Computed values

- Fe4Co3Mn (space group I4/mmm): MACE-MPA-0 (machine-learned potential) elastic constant C44 142.5 GPa, Poisson's ratio (Hill average) 0.283, longitudinal speed of sound in a polycrystal 6.075 km/s, transverse speed of sound in a polycrystal 3.344 km/s, elastic Debye temperature 490.6 K
- In4AlSb5 (space group R-3m): PET-MAD-S 1.6 (machine-learned potential) volume 27.1 Å³ per atom
- Al3As2Sb (space group Immm): r²SCAN formation energy -0.15 eV per atom
- RbKHfCl6 (space group I-4): HSE calculated smallest direct gap 5.662 eV
- Ni5Pd (space group P4/mmm): r²SCAN+rVV10 calculated band gap 0.00 eV
- Zr2TaC2 (space group C2/c): HSE lowest optical phonon at the zone centre (negative if imaginary) 133.8 cm⁻¹
- ScPb2TaO6 (space group P4/mmm): GGA-PBEsol (remark: doubtful) electron effective mass 0.44 electron masses
- Sn4Pb2STe5 (space group P3m1): HSE calculated smallest direct gap 0.445 eV
- Pd2PtNi9 (space group P4/mmm), on the lattice of Fe2PtNi9: GGA-PBEsol density of states within about 0.4 eV of the Fermi level 1.464 states/eV per atom, spin polarisation near the Fermi level -52.96 %, largest spin moment on one atom 0.674 μB
- Ba2Si3O8 (space group P21), +1.5% biaxial strain in the (001) plane: DFT-LDA calculated smallest direct gap 4.391 eV
- Cu2TiN2 (space group P-3m1): WC (remark: doubtful: it includes the strain energy of another functional's geometry) formation energy -0.45 eV per atom
- Ru7Co (space group Fm-3m), +0.8% biaxial strain in the (001) plane: DFT-LDA volume 12.9 Å³ per atom
- Na2UF8 (space group I4/mmm): DD-r²SCANH calculated band gap 8.26 eV
- 4Hb-TaSe2 (space group P63/mmc), -2.4% uniaxial strain along [11-20]: HSE06+D3(BJ) calculated band gap 0.00 eV; vs lab value: unstrained TaSe2 (2H, P63/mmc): band gap = 0 eV (a metal, no gap)
- CoNi2Zn (space group P4/mmm): r²SCAN+rVV10 (remark: doubtful: it relaxed to a cell whose proportions differ from the given one's by over 8%) volume 11.2 Å³ per atom
- K3Na2AuO2Te (space group P-4m2), +2% biaxial strain in the (001) plane: HLE17 electron effective mass 0.65 electron masses
- Pd5Zn4Al (space group P4/mmm): SCAN+rVV10 (remark: doubtful: it includes the strain energy of another functional's geometry) formation energy -0.67 eV per atom
- C6H12N3OP (space group R3m): HISS+SOC calculated smallest direct gap 6.370 eV
- Na2AuGaF6 (space group C2/m), -0.5% biaxial strain in the (100) plane: GGA-PBEsol electron effective mass 0.83 electron masses
- MnFeGa (space group Pnma): N12 calculated band gap 0.00 eV
- Ba2LaIrO6 (space group C2/m), +1% biaxial strain in the (001) plane: N12 magnetic moment 0.20 μB per atom
- FeCoPdNi (space group P2/m), -0.5% biaxial strain in the (001) plane: AM05 magnetic moment 1.36 μB per atom; vs lab value: unstrained Fe0.25Co0.25Ni0.25Pd0.25 (alloy, Fm-3m): saturation moment per atom = 1.458 μB (50 K, isothermal magnetization curve)
- In2Ga2STe5 (space group Cm), +4.5% biaxial strain in the (100) plane: PET-OMAD-S (machine-learned potential) volume 33.4 Å³ per atom
- Sr2SiGeH12 (space group R-3m), +2.4% biaxial strain in the (0001) plane: GLLB-SC electron effective mass 0.36 electron masses